Crystal, Symmetry, Theory, Volume [A^3/atom], expt.
lead(II) selenide, "I4/mmm, #139", rev-vdW-DF2, 29, PbSe (Fm-3m): volume = 28.71 Å³/atom (diffraction)